DFT results

At the r2SCAN level, monoclinic Ge5PbSi2Sn2 (space group C2, #5) (remark: doubtful: it includes the strain energy of another functional's geometry) shows a formation energy from the elements of 0.09 eV atom⁻¹.

At the LDA level, tetragonal YOI (yttrium oxyiodide) (space group P4/nmm, #129) (remark: doubtful: it includes the strain energy of another functional's geometry) shows a formation energy from the elements of -3.16 eV atom⁻¹.

At the PBEsol level, the rhombohedral AgAu(11-20) surface (space group R-3m, #166) (8.8 Å thick) (remark: doubtful: it includes the strain energy of another functional's geometry) shows an E_surf of 1.19 J/m².

According to PBE, a neutral Cu monovacancy in tetragonal CuCr2S4 (copper thiochromite) (space group I4_1/amd, #141) (28-atom supercell, elemental reference states) has a defect formation enthalpy ΔHf of 1.22 eV.

At the LDA level, gamma-Fe2SiO4 (space group Fd-3m) shows an a of 8.082 Å, a volumetric mass density of 5.128 g/cc, a mean nearest-neighbour distance of 1.770 Å and an average distance from Si to its 4 nearest neighbors of 1.646 Å. Experimentally, it has a = 8.234 Å (ringwoodite (spinel), synthetic) and a density of 4.85 g/cm³ (spinel).

According to SevenNet-0 (machine-learned potential), tetragonal CoMnTiV (space group P4mm, #99) has a volume per atom of 12.4 Å³/atom.

At the PBE level, a neutral Ge vacancy (site 1 of 3) in Ge3Si5 (space group Pm) (32-atom cell, Ge-rich) (remark: doubtful) shows a defect formation enthalpy ΔHf of 3.11 eV.

At the PBE level, orthorhombic Br2Cl2LiNa3 (space group Cmm2, #35) shows a volumetric mass density of 2.090 g/cc, a mean nearest-neighbour distance of 2.577 Å, an a of 8.745 Å, a lattice parameter b of 8.963 Å, a c-axis length of 6.216 Å and an average distance from Br to its 4 nearest neighbors of 2.776 Å.

At the PBEsol level, monoclinic GeO6Te2 (space group P2_1/c, #14) shows a formation energy from the elements of -1.29 eV atom⁻¹.

At the PBE level, rock-salt barium sulphide shows an a of 6.427 Å, a volumetric mass density of 4.239 g/cc, a mean nearest-neighbour distance of 3.213 Å and an average distance from S to its 6 nearest neighbors of 3.213 Å. As measured, it has a = 6.39 Å (rock salt) and a density of 4.25 g/cm³ (given as specific gravity).

According to EAM (force field), tetragonal CoFe2Pd (space group P4/mmm, #123) has a G_VRH of 39.80 GPa, an E_VRH of 110.2 GPa, a single-crystal elastic constant C11 of 224.1 GPa, a single-crystal elastic constant C12 of 126.5 GPa, a single-crystal elastic constant C13 of 158.7 GPa and a single-crystal elastic constant C33 of 154.3 GPa.

At the SevenNet-l3i5 (machine-learned potential) level, orthorhombic GeSe2 (germanium diselenide) (space group Fdd2, #43) shows a formation energy from the elements of -0.28 eV atom⁻¹. When GeSe2 (phase not stated) is measured, the formation enthalpy is -93.2 kJ/mol (298.15 K).

At the vdW-DF-cx level, CdI2-type MgI2 (space group P-3m1) shows a G_VRH of 11.75 GPa, an E_VRH of 29.17 GPa, a single-crystal elastic constant C11 of 49.47 GPa, a single-crystal elastic constant C12 of 13.75 GPa, a single-crystal elastic constant C13 of 7.54 GPa and a single-crystal elastic constant C33 of 24.32 GPa.

According to r2SCAN+D3(BJ), an atomically thin sheet of rhombohedral Sb2Se2Te (space group R-3m, #166) (2 layers thick) has an ionization potential (IP) of 5.18 eV.

According to r2SCAN, a Sb-for-Pb substitution in β-lead(II) fluoride (1 out of 8) has a calculated maximum gap around the Fermi energy of 2.340 eV and a calculated energy gap between occupied and unoccupied states of 1.456 eV. Measurements on undoped PbF2 (cubic, Fm-3m) find a band gap of 5.0 eV.

According to PBE+D3(BJ), a Br-for-S substitution in trigonal HfSSe (space group P3m1, #156) (1 out of 9) has a calculated maximum gap around the Fermi energy of 0.624 eV and a calculated energy gap between occupied and unoccupied states of 0.000 eV.

At the PBEsol level, the (100) surface of MnFeNi2 (space group I-4m2) (3.6 Å film) shows a workfunction of 3.73 eV.

According to HSEsol, an atomically thin sheet of Janus SSeSn (space group P3m1, #156) (2 layers thick) has a calculated VBM–CBM gap of 1.46 eV. Experimentally, SSeSn (alloy, P-3m1) has a band gap of 1.59 eV (nanostructure, diffuse reflectance).

According to PBEsol, a Zn-for-Ga substitution (site 2 of 4) in trigonal Ga4N3P (space group P3m1, #156) (1 out of 16) has a mean density of states in a window of roughly ±0.4 eV centred on EF of 0.055 states/eV per atom.

According to PBEsol, tetragonal CrN2Ti (space group P4/mmm, #123) (remark: without LO-TO splitting) has a maximum zone-center phonon frequency (no LO-TO splitting) of 548 cm^-1.

According to PBE+D3(BJ), trigonal Sb6SeTe5 (space group P3m1, #156) has a volumetric mass density of 6.600 g/cc, a mean nearest-neighbour distance of 3.000 Å, an a of 4.262 Å, a c-axis length of 23.15 Å and an average distance from Sb to its 3 nearest neighbors of 2.974 Å.

According to r2SCAN, neutral antisite P on the As sublattice (next to 1 Ga and 3 In) in monoclinic AsGaInP (space group Cm, #8) (36-atom supercell, elemental reference states) (remark: doubtful: it includes the strain energy of another functional's geometry) has a defect formation enthalpy ΔHf of 0.05 eV.

At the SevenNet-0 (machine-learned potential) level, monoclinic HgPb2SeSnTe3 (space group Pm, #6) shows a G_VRH of 13.14 GPa, an E_VRH of 32.91 GPa, an ω_max(Γ) of the simulation cell of 123.1 cm^-1 and an enthalpy of mixing ΔH_mix from the Amm2 end members Pb3HgSeTe3 and Sn3HgSeTe3 of 2.386 meV/atom.

According to PBE, MgZnCd4O6 (space group C2) has a volume per atom of 15.4 Å³/atom.

According to SevenNet-l3i5 (machine-learned potential), the monoclinic CCa4I2Te(010) surface (space group C2/m, #12) (8.3 Å thick) has an E_surf of 0.38 J/m².

At the PBE level, the beta-NaFeO2-type magnesium silicon nitride(100) surface (8.0 Å thick) shows an electron affinity χ of 2.67 eV.

At the LAK level, neutral antisite P on the Al sublattice (next to 1 As and 3 P) in trigonal Al3As2P (space group P3m1, #156) (in-plane biaxial strain of +1.2%, (0001) orientation (pseudocubic {111}), 24-atom simulation cell, elemental phases as reference) (remark: doubtful: it includes the strain energy of another functional's geometry) shows a defect formation enthalpy ΔHf of 3.46 eV.

According to PBE, rhombohedral GaInLi3 (space group R3m, #160) has a formation energy from the elements of -0.31 eV atom⁻¹.

At the PBE level, neutral antisite K on the In sublattice in tetragonal Ga2In2K (space group I4/mmm, #139) (25-atom supercell, elemental reference states) (remark: doubtful: it includes the strain energy of another functional's geometry) shows a defect formation enthalpy ΔHf of 1.19 eV.

At the PBEsol level, the orthorhombic CoCuSi2(010) surface (space group Pmc2_1, #26) (17.0 Å thick) shows a workfunction of 4.05 eV.

At the MS2 level, monoclinic As2BaMoO8 (space group C2/m, #12) shows a maximum spin magnetic moment on a single atom of 1.644 μ_B.

According to r2SCAN, Hf substituting for Zr in ZrCoNiSi2 (space group I-4m2) (1 in 5) (remark: doubtful: it includes the strain energy of another functional's geometry) has a substitution energy of 0.33 eV.